PBEsol run on Ni2Pt4CoFe [Pmmm], 2/2 SL finished: crystal density = 16.16 g cm⁻³, mean nearest-neighbour distance = 2.613 Å, unit cell dimension a = 3.626 Å, cell length b = 5.362 Å, cell length c = 10.70 Å, average distance d_avg from Fe to the 12 nearest atoms = 2.648 Å
PBE run on PdCuNi2Co2 [P3m1], 2/2 SL finished: crystal density = 9.369 g cm⁻³, mean nearest-neighbour distance = 2.488 Å, unit cell dimension a = 2.577 Å, cell length c = 24.97 Å, average distance d_avg from Cu to the 12 nearest atoms = 2.566 Å, average distance d_avg from Pd to the 12 nearest atoms = 2.624 Å
PBE+D3(BJ) run on WNbSe2S2 [P-6m2], 2/2 SL finished: crystal density = 7.218 g cm⁻³, mean nearest-neighbour distance = 2.499 Å, unit cell dimension a = 3.288 Å, cell length c = 12.26 Å, average distance d_avg from S to the 3 nearest atoms = 2.462 Å, average distance d_avg from Se to the 3 nearest atoms = 2.535 Å
LDA run on ordered In0.25Ga0.25Al0.5P [Pm], 2/2 SL finished: crystal density = 3.565 g cm⁻³, mean nearest-neighbour distance = 2.366 Å, unit cell dimension a = 6.742 Å, cell length b = 3.897 Å, cell length c = 12.85 Å, conventional unit cell angle β = 90.08 deg
PBEsol run on ordered Al0.5Ga0.5P0.5As0.5 [P3m1], 3/3 SL finished: crystal density = 3.916 g cm⁻³, mean nearest-neighbour distance = 2.386 Å, unit cell dimension a = 3.932 Å, cell length c = 19.25 Å, average distance d_avg from Al to the 4 nearest atoms = 2.410 Å, average distance d_avg from Ga to the 4 nearest atoms = 2.405 Å
PBEsol run on CsSc2CAs [P4mm] finished: crystal density = 3.577 g cm⁻³, mean nearest-neighbour distance = 2.564 Å, unit cell dimension a = 4.402 Å, cell length c = 7.420 Å, average distance d_avg from Sc to the 2 nearest atoms = 2.262 Å
r2SCAN run on WMoTa2CN [P2/m], 2/2 SL finished: crystal density = 14.22 g cm⁻³, mean nearest-neighbour distance = 2.136 Å, unit cell dimension a = 5.343 Å, cell length b = 3.071 Å, cell length c = 9.505 Å, conventional unit cell angle β = 90.40 deg
PBEsol run on ordered In0.5Ga0.5As0.5P0.5 [Pmm2], 1/1 SL finished: crystal density = 5.034 g cm⁻³, mean nearest-neighbour distance = 2.472 Å, unit cell dimension a = 4.064 Å, cell length b = 4.073 Å, cell length c = 17.36 Å, average distance d_avg from As to the 4 nearest atoms = 2.527 Å
PBEsol run on SnCsClBr2 [Pmmm] finished: crystal density = 4.182 g cm⁻³, mean nearest-neighbour distance = 3.048 Å, unit cell dimension a = 4.258 Å, cell length b = 5.438 Å, cell length c = 7.664 Å, average distance d_avg from Br to the 2 nearest atoms = 2.985 Å
PBEsol run on Bi2ScAlO6 [R3m], 2 + 2 superlattice finished: crystal density = 7.667 g cm⁻³, mean nearest-neighbour distance = 1.990 Å, unit cell dimension a = 5.567 Å, cell length c = 28.36 Å, average distance d_avg from Al to the 6 nearest atoms = 1.944 Å, average distance d_avg from Sc to the 6 nearest atoms = 2.073 Å
LDA run on NaLiTa2O6 [R3] finished: crystal density = 7.369 g cm⁻³, mean nearest-neighbour distance = 1.975 Å, unit cell dimension a = 5.282 Å, cell length c = 13.65 Å, average distance d_avg from Ta to the 6 nearest atoms = 1.977 Å
PBEsol run on CoNiSi [Pnma] finished: crystal density = 7.735 g cm⁻³, mean nearest-neighbour distance = 2.292 Å, unit cell dimension a = 4.853 Å, cell length b = 3.690 Å, cell length c = 6.987 Å, average distance d_avg from Ni to the 16 nearest atoms = 2.676 Å; vs experiment: a = 4.964 Å (powder, Guinier X-ray diffraction, on the paper's own axes)
r2SCAN run on ordered PtGe0.5Si0.5 [Pmc2_1] finished: crystal density = 12.90 g cm⁻³, mean nearest-neighbour distance = 2.431 Å, unit cell dimension a = 3.660 Å, cell length b = 6.057 Å, cell length c = 5.700 Å, average distance d_avg from Pt to the 6 nearest atoms = 2.564 Å
PBEsol run on WMnSrBaO6 [F-43m], 1/1 SL finished: crystal density = 7.072 g cm⁻³, mean nearest-neighbour distance = 2.134 Å, unit cell dimension a = 8.071 Å, average distance d_avg from Ba to the 12 nearest atoms = 2.855 Å, average distance d_avg from Sr to the 12 nearest atoms = 2.855 Å
PBE run on GaBIn2P4 [P-4m2], 3/3 SL finished: crystal density = 4.332 g cm⁻³, mean nearest-neighbour distance = 2.327 Å, unit cell dimension a = 3.820 Å, cell length c = 34.21 Å, average distance d_avg from Ga to the 4 nearest atoms = 2.359 Å, average distance d_avg from B to the 4 nearest atoms = 2.166 Å
PBEsol run on GeCAs2O [Cc] finished: crystal density = 5.090 g cm⁻³, mean nearest-neighbour distance = 1.751 Å, unit cell dimension a = 9.760 Å, cell length b = 5.900 Å, cell length c = 5.677 Å, conventional unit cell angle β = 90.60 deg
rev-vdW-DF2 run on ordered Sn0.5Ge0.5S0.25Se0.75 [Pm], 2/2 SL finished: crystal density = 5.444 g cm⁻³, mean nearest-neighbour distance = 2.618 Å, unit cell dimension a = 4.458 Å, cell length b = 3.981 Å, cell length c = 11.20 Å, conventional unit cell angle β = 90.20 deg
r2SCAN run on ordered LaBr1.5Cl1.5 [P-3], 2/2 SL finished: crystal density = 4.420 g cm⁻³, mean nearest-neighbour distance = 2.985 Å, unit cell dimension a = 7.798 Å, cell length c = 8.903 Å, average distance d_avg from Br to the 3 nearest atoms = 3.114 Å, average distance d_avg from Cl to the 3 nearest atoms = 2.982 Å
PBE run on PbSnP2 [P2/c], 2/2 SL finished: crystal density = 5.716 g cm⁻³, mean nearest-neighbour distance = 2.447 Å, unit cell dimension a = 7.242 Å, cell length b = 8.530 Å, cell length c = 7.295 Å, conventional unit cell angle β = 90.36 deg
PBEsol run on 4H-Au [P63/mmc] finished: crystal density = 19.23 g cm⁻³, mean nearest-neighbour distance = 2.876 Å, unit cell dimension a = 2.876 Å, cell length c = 9.493 Å, average distance d_avg from Au to the 12 nearest atoms = 2.886 Å; vs experiment: Au (Fm-3m): density = 19.3 g/cm³ (pure)
PBEsol run on ordered Cd0.5Hg0.5Se0.5Te0.5 [Pmm2] finished: crystal density = 6.856 g cm⁻³, mean nearest-neighbour distance = 2.702 Å, unit cell dimension a = 4.473 Å, cell length b = 4.475 Å, cell length c = 6.287 Å, average distance d_avg from Se to the 4 nearest atoms = 2.676 Å
PBEsol run on CoRhRuTi [Pmmm] finished: crystal density = 10.05 g cm⁻³, mean nearest-neighbour distance = 2.606 Å, unit cell dimension a = 3.627 Å, cell length b = 3.743 Å, cell length c = 3.783 Å, average distance d_avg from Ti to the 12 nearest atoms = 2.629 Å
PBE run on ordered PdSi0.5Ge0.5 [P2_1/c], 2/2 SL finished: crystal density = 8.218 g cm⁻³, mean nearest-neighbour distance = 2.481 Å, unit cell dimension a = 6.941 Å, cell length b = 6.337 Å, cell length c = 5.763 Å, conventional unit cell angle β = 90.06 deg
PBE run on FeCrCN [P3m1], 1/1 SL finished: crystal density = 5.798 g cm⁻³, mean nearest-neighbour distance = 1.906 Å, unit cell dimension a = 3.301 Å, cell length c = 4.061 Å, average distance d_avg from N to the 4 nearest atoms = 1.932 Å, average distance d_avg from C to the 4 nearest atoms = 1.935 Å